DFT results

formula & space group & system & experimental value & functional & remark & result \\
\hline
rubidium potassium tantalum oxide (Rb2KTaO8) & I-42m & - & - & MACE-MPA-0 (machine-learned potential) & - & volume 17.5 Å³/atom \\
ordered GeZr0.5Ti0.5O3 & P4mm & - & - & DFT-PBEsol & - & electron effective mass 0.44 m_e \\
RuCo3Si8 & Cmmm & at 5 GPa & - & DFT-r2SCAN & - & theoretical band gap 0.00 eV \\
α-Sr2VO4 & I4/mmm & +1.5% biaxial strain in the (110) plane & - & DFT-r2SCAN & - & strain normal to the (110) plane -0.935 % \\
Hf3ZrS8 & P-42m & - & - & DFT-PBE & doubtful: it includes the strain energy of another functional's geometry & formation energy -1.41 eV/atom \\
ReSeTe & P-6m2 & - & - & DFT-r2SCAN & - & magnetic moment 0.25 μB/atom \\
In & Fm-3m & - & In (A6 (tetragonal), I4/mmm): shear modulus = 3.63 GPa, Poisson's ratio = 0.455; In (I4/mmm): Young's modulus = 10.8 GPa (in tension) & MACE-MPA-0 (machine-learned potential) & - & shear modulus (Hill average) 3.27 GPa; Young's modulus (Hill average) 9.47 GPa; elastic constant C11 31.07 GPa; elastic constant C12 28.15 GPa; elastic constant C44 5.58 GPa; Poisson's ratio (Hill average) 0.446 \\
Ca2Mg4PBi3 & P3m1 & - & - & DFT (LDA) & doubtful: it includes the strain energy of another functional's geometry & formation energy -0.67 eV/atom \\
tetragonal zirconium dioxide & - & (001)-plane biaxial strain: +3% & unstrained ZrO2 (tetragonal, P42/nmc): band gap = 5.8 eV & DFT-PBE & - & theoretical band gap 3.45 eV \\
HfSi5N8 & Pm & +2.4% biaxial strain in the (001) plane & - & GFN1-xTB (tight binding) & doubtful & electron effective mass 5.12 m_e \\
ordered CoNiSb0.5As1.5 & Pmm2 & P = 20 GPa & - & WC & - & density of states within about 0.2 eV of the Fermi level 0.525 states/eV per atom \\
Mn-Pt-Ni compound Mn2PtNi & Pmmm & - & - & DFT (LDA) & doubtful; without LO-TO splitting & highest zone-center phonon 295 cm-1 \\
Mo-Fe-Sn compound MoFeSn & P6_3/mmc & (0001)-plane biaxial strain: -1% & - & DFT-PBEsol & - & magnetic moment 0.00 μB/atom \\
cesium iron sulfide (CsFeS2) & Immm & (001)-plane biaxial strain: -1.5% & - & DFT-PBEsol & - & largest spin moment on one atom 2.661 μB \\
cubic scandium nitride & - & - & bulk modulus = 221 GPa (powder, synchrotron XRD in a diamond anvil cell to 53.9 GPa) & DFT-PBE & - & bulk modulus 200 GPa \\
Au-Cu-In-Sn compound Au2Cu2In3Sn & Pmm2 & - & - & DFT-PBE & - & lattice constant a 3.717 Å; lattice constant b 4.214 Å; lattice constant c 10.37 Å; density 10.06 g/cm³; mean distance to the nearest neighbour 2.745 Å; shortest distance from Cu to its first shell of neighbours 2.572 Å \\
boron nitride (BN) & P-6m2 & (0001)-plane biaxial strain: +2% & unstrained BN (hexagonal, AA' stacking, P63/mmc): highest zone-centre phonon = 1366 cm⁻¹ (Raman spectroscopy) & rev-vdW-DF2 & without LO-TO splitting & highest zone-center phonon 1242 cm-1 \\
tungsten titanium molybdenum telluride (WTiMo2Te8) & Pm & - & - & PBE+D3(BJ) & - & formation energy -0.28 eV/atom \\
gallium phosphide (GaP) & P6_3mc & P = 10 GPa & GaP (F-43m) at ambient pressure: highest zone-centre phonon = 366 cm⁻¹ (300 K, infrared reflectivity) & DFT (LDA) & without LO-TO splitting & highest zone-center phonon 421 cm-1 \\
delta-tungsten mononitride & P-6m2 & (0001)-plane biaxial strain: -3% & unstrained WN (P-6m2): volume = 10.23 Å³/atom (diffraction) & DFT-PBEsol & - & volume 9.7 Å³/atom \\
zinc silicon nitride (ZnSiN2) & P3m1 & (0001)-plane biaxial strain: +1.2% & - & DFT-PBE & - & lattice constant a 3.109 Å; lattice constant c 5.245 Å; density 4.593 g/cm³; mean distance to the nearest neighbour 1.800 Å; shortest distance from Zn to its first shell of neighbours 1.967 Å; longest distance from Zn to its first shell of neighbours 2.129 Å \\
lead tin sulfide (Pb3SnS4) & P4/mmm & (110)-plane biaxial strain: +2.4% & - & LAK & - & energy relative to the unstrained cell 12.08 meV/atom; mean in-plane stress, positive in tension 2.736 GPa \\
gallium selenide (GaSe) & - & atomically thin sheet & - & LAK & - & electron affinity 3.68 eV \\
lutetium fluoride (LuF3) & P-3c1 & uniaxial strain ε = +1.2% along [0001] & - & PBE+D3 & - & theoretical band gap 8.16 eV \\
Mn-Fe-Ni compound MnFe2Ni9 & P4/mmm & (001)-plane biaxial strain: +0.5% & - & DFT-PBEsol & - & lattice constant a 3.513 Å; lattice constant c 10.43 Å; density 8.966 g/cm³; mean distance to the nearest neighbour 2.458 Å; shortest distance from Mn to its first shell of neighbours 2.484 Å; longest distance from Mn to its first shell of neighbours 2.495 Å \\
ordered SnGe1.5Si0.5N4 & Cm & - & - & vdW-DF-cx & doubtful: it includes the strain energy of another functional's geometry & formation energy -0.19 eV/atom \\
tantalum iron germanide (TaFeGe) & P-62m & NM calculation & - & DFT-PBEsol & - & density of states within about 0.4 eV of the Fermi level 0.786 states/eV per atom; energy relative to the ferromagnetic start 0.00 meV per Fe atom \\
cobalt(II) selenide (CoSe) & Cmcm & +2% biaxial (001) strain at constant perpendicular cell length & - & DFT-PBE & - & magnetic moment 0.00 μB/atom \\
WV3SeTe7 & Pm & (001)-plane biaxial strain: +0.5% & - & DFT-r2SCAN & - & density of states within about 0.4 eV of the Fermi level 0.626 states/eV per atom \\
CuAu-ordered GaP0.5As0.5 & - & - & - & DFT (LDA) & - & lattice constant a 3.884 Å; lattice constant c 5.494 Å; density 4.916 g/cm³; mean distance to the nearest neighbour 2.365 Å \\
MgZnPI & P3m1 & (0001)-plane biaxial strain: +1.6% & - & DFT-HSE06 & - & theoretical band gap 1.66 eV \\
NbAs2 & C2/m & - & - & DFT-PBE & doubtful: it includes the strain energy of another functional's geometry & formation energy -0.54 eV/atom \\